DFT results

compound, experimental value, functional, RPA equilibrium volume [Å3/atom]
cubic Laves phase Au₂Bi, volume 20.87 Å³/atom (diffraction), the RPA on the volume (on r²SCAN's orbitals), 21.05